Simulation summary

crystal	symmetry	system	functional	remark	result	experiment
rutile iron difluoride	-	same cell size and shape as MnF2	PBE0	-	calculated lowest direct bandgap 4.589 eV; largest local magnetic moment (spin contribution) 3.740 μ_B	unstrained FeF2 (P42/mnm): ordered moment 4 μB (for Fe, 23 K)
monoclinic lutetium orthoniobate	P2/c	-	PBE	-	calculated lowest direct bandgap 3.611 eV	-
rhombohedral Zn2HfSnO6 (zinc hafnium tin oxide)	R3	-	TPSS	-	calculated lowest direct bandgap 2.600 eV	-
monoclinic Ta3VN4O4	Cm	under uniaxial strain of -1.5% in the [010] direction	RPBE	-	calculated lowest direct bandgap 1.355 eV	-
Ta2O5	Pmmn	-0.5% biaxial strain in the (001) plane	HSE06@PBE	-	calculated lowest direct bandgap 4.725 eV	unstrained Ta2O5 (Amm2): band gap 4.0 eV (powder, diffuse reflectance)
15R-SiC	R3m	-1.5% biaxial strain in the (0001) plane	PBEsol	-	calculated lowest direct bandgap 3.113 eV	unstrained SiC (3C, F-43m): smallest direct gap 6.0 eV (298 K)
InGa6AlN8	Pm	+0.5% biaxial strain in the (010) plane	HSE06@PBE	-	calculated lowest direct bandgap 2.639 eV	-
SnGeTe2	R-3m	-	B3LYP	-	calculated lowest direct bandgap 0.842 eV	-
MgLa2S4	Fd-3m	at 4.5 GPa	r2SCAN	-	calculated lowest direct bandgap 2.039 eV	-
tetragonal Hf3SnO8 (hafnium tin oxide)	I-42m	-	HSE06@PBE	-	calculated lowest direct bandgap 5.552 eV	-
monoclinic Ge2STe	Pm	-	PBEsol	doubtful: the gap is so narrow that the bands may be crossed or inverted	calculated lowest direct bandgap 0.143 eV	-
CuPt-ordered GaAlAs2	-	under uniaxial strain of +3.6% in the [0001] direction	PBE0@PBE	-	calculated lowest direct bandgap 2.042 eV	-